DFT results

With PET-OMAD-S+D3(BJ) (machine-learned potential), we obtain for LaAsO4 (I4_1/amd, #141) an atomic volume of 15.0 A^3/atom. With HISS, we obtain for LaYAl2 (P4/mmm, #123) an atomic volume of 25.3 A^3/atom. Calculations on AgCNS (R3m, #160) with r2SCAN+SOC yield an atomic volume of 22.7 A^3/atom. Experiment gives AgCNS (C2/c) a volume of 17.71 Å³/atom (diffraction). Calculations on CsIn4Br5 (I4/m, #87) with r2SCAN yield an atomic volume of 39.2 A^3/atom. With PET-MAD-S 1.6 (machine-learned potential), we obtain for Ca2CdSe2F2 (P-4m2, #115) an atomic volume of 20.0 A^3/atom. With r2SCAN0, we obtain for ZnCd2HgS3Se (Pm, #6) an atomic volume of 24.6 A^3/atom. Calculations on SrMgNI (P-3m1) with r2SCAN yield an atomic volume of 22.0 A^3/atom. With PBEsol, we obtain for ZnIn2TiO6 (R3, #146) (-1.5% uniaxial strain along [0001]) an atomic volume of 11.4 A^3/atom. With AM05, we obtain for Sr3Ag2Cu2P4 (P-3m1, #164) an atomic volume of 21.0 A^3/atom. With r2SCAN, we obtain for GeSe2 (I-42d, #122) an atomic volume of 28.2 A^3/atom. Calculations on Sc4AsP2Te (Cmmm, #65) with r2SCAN yield an atomic volume of 20.8 A^3/atom. Calculations on ordered Mo0.5W0.5Ge2 (Cmmm, #65) (at 9 GPa) with LAK yield an atomic volume of 14.7 A^3/atom. With HSE06, we obtain for RuWN (Imma, #74) an atomic volume of 11.5 A^3/atom. With rVV10, we obtain for GeZr2S3Se3 (P3m1, #156) (-1.5% biaxial strain in the (10-10) plane) an atomic volume of 23.1 A^3/atom. With HISS, we obtain for CdCN2 (I-42d, #122) (+0.75% biaxial strain in the (100) plane) an atomic volume of 16.7 A^3/atom. In experiments on unstrained CdCN2 (R-3m), the volume is 13.10 Å³/atom (diffraction). With PBEsol, we obtain for K2CdSnS4 (C2, #5) (+1.6% uniaxial strain along [010]) an atomic volume of 28.1 A^3/atom.